First-principles data

niobium carbide (NbC) (#187)
functional: RPBE
remark: doubtful: it includes the strain energy of another functional's geometry
formation energy per atom: -0.21 eV/atom
observed: NbC (Fm-3m): formation enthalpy = -138.9 kJ/mol (298 K)

magnesium mercury chloride (MgHgCl4) (#115)
functional: PBE+D3(BJ)
formation energy per atom: -1.30 eV/atom

Ga2NP (#156)
functional: r2SCAN
formation energy per atom: -0.33 eV/atom

BiPSeTe2, 2D sheet
functional: MACE-MPA-0 (machine-learned potential)
formation energy per atom: -0.04 eV/atom

PtAs (P63/mmc)
functional: r2SCAN
remark: doubtful: it includes the strain energy of another functional's geometry
formation energy per atom: -0.27 eV/atom

intermetallic HfMn2 (#194)
functional: PBE
remark: doubtful: it includes the strain energy of another functional's geometry
formation energy per atom: -0.20 eV/atom
observed: formation enthalpy = -60.9 kJ/mol, or -0.2104 eV/atom (powder, high-temperature direct synthesis calorimetry)

cesium lead iodide (CsPbI3) (#62)
functional: PW91
formation energy per atom: -1.37 eV/atom
observed: formation enthalpy = -538.9 kJ/mol, or -1.117 eV/atom (solution calorimetry in DMSO)

rutile SnO2 (#136)
functional: r2SCAN
remark: doubtful: it includes the strain energy of another functional's geometry
formation energy per atom: -1.87 eV/atom
observed: formation enthalpy = -577.6 kJ/mol (298 K)

Li2TaNbO6 (R-3)
functional: vdW-DF
formation energy per atom: -2.86 eV/atom

lanthanum iron aluminum oxide (La2FeAlO6) (#148)
functional: rSCAN
remark: doubtful: it includes the strain energy of another functional's geometry
formation energy per atom: -3.10 eV/atom

calcite-type FeBO3 (R-3c), spins ferromagnetic
functional: LDA
remark: doubtful: it includes the strain energy of another functional's geometry
formation energy per atom: -1.95 eV/atom

TaMoCN (P3m1)
functional: PBEsol
formation energy per atom: -0.56 eV/atom